Q: What does rSCAN give for VGa2 (P6_422, hexagonal)?
A: The mean density of states in a window of roughly ±0.2 eV centred on EF is 0.751 states/eV per atom.

Task: estimate the PBEsol result for GaAlN2 (P3m1) (-0.5% biaxial strain in the (0001) plane).
Answer: static dielectric constant κ 9.3

Task: estimate the PET-OMAD-S (machine-learned potential) result for TlAlPAs (P3m1, trigonal) (fixed InAlPAs cell).
Answer: lowest Γ-point phonon frequency excluding acoustic modes (imaginary reported as negative) 40.69 cm⁻¹

Q: What does PBE give for Ga4AlAsPSb3 (P1, triclinic) (P1 configuration, 80% heteroatomic pairs)?
A: The average volume per atom is 26.6 Å³ per atom.

Q: What does PBEsol give for TaSi3C4 (P3m1, trigonal) (uniaxially strained by +0.8% along [11-20])?
A: The length of lattice vector c is 21.11 Å, the volumetric mass density is 5.750 g/cc, the average nearest-neighbor distance is 1.928 Å, the distance from silicon to the closest atom in its first coordination shell is 1.892 Å, the longest Si–X distance (X = first-shell neighbor) is 1.919 Å and the mean strain normal to the load axis is -0.155 %.

Q: What does PBEsol give for HfZr2SnS8 (I-4, tetragonal)?
A: The unit-cell edge length a is 6.154 Å, the length of lattice vector c is 12.85 Å, the volumetric mass density is 5.024 g/cc, the average nearest-neighbor distance is 2.480 Å, the distance from tin to the closest atom in its first coordination shell is 2.419 Å and the longest Sn–X distance (X = first-shell neighbor) is 2.419 Å.

Q: What does rigid-ion Morse (force field) give for ZrGeO4 (I41/a)?
A: The average volume per atom is 10.5 Å³ per atom.
When it is measured, the volume is 10.41 Å³/atom (diffraction).

Q: What does LDA give for tetragonal Mo2B (I4/mcm) (+2% biaxial strain in the (001) plane, other dimensions held)?
A: The mean density of states in a window of roughly ±0.2 eV centred on EF is 0.765 states/eV per atom.

Task: estimate the LDA result for Si5C2Ge3 (I-4m2, tetragonal) (under biaxial strain of +3% in the (001) plane).
Answer: mean density of states in a window of roughly ±0.2 eV centred on EF 0.090 states/eV per atom

Q: What does PBEsol give for Sc4In2GaAlN8 (Cm) (+1.5% uniaxial strain along [010]) (remark: doubtful)?
A: The average electron effective mass is 0.43 mₑ.

Q: What does PBE give for RhCu5Al2 (R-3m, rhombohedral)?
A: The calculated band gap is 0.00 eV.

Task: estimate the SevenNet-l3i5 (machine-learned potential) result for HgSnCO (R3m, rhombohedral).
Answer: average volume per atom 17.3 Å³ per atom

Task: estimate the PET-MAD-S 1.6 (machine-learned potential) result for CO2 (P42/mnm) (at 4.5 GPa).
Answer: average volume per atom 9.0 Å³ per atom
When CO2 (Pa-3) at ambient pressure is measured, the volume is 14.82 Å³/atom (150 K, diffraction).

Q: What does PBE+D3(BJ) give for aluminum thiophosphate (AlPS4) (P-42c, tetragonal) (under biaxial strain of +2.4% in the (001) plane)?
A: The average volume per atom is 23.7 Å³ per atom.
In the lab, unstrained AlPS4 (P222) shows a volume of 23.99 Å³/atom (diffraction).

Q: What does LDA give for Mn3AlC (Pm-3m, cubic) (external pressure of 10 GPa)?
A: The mean density of states in a window of roughly ±0.2 eV centred on EF is 0.866 states/eV per atom, the spin polarization around the Fermi energy is -6.97 % and the largest local spin magnetic moment μ_spin is 1.058 μB.
In experiments on Mn3AlC (perovskite type, Pm-3m) at ambient pressure, the ordered moment is 1.25 μB (for Mn).

Task: estimate the PBE+D3(BJ) result for α-AgF2 (Pbca).
Answer: formation enthalpy -1.09 eV/atom
Experiment gives it a formation enthalpy of -365 kJ/mol (α).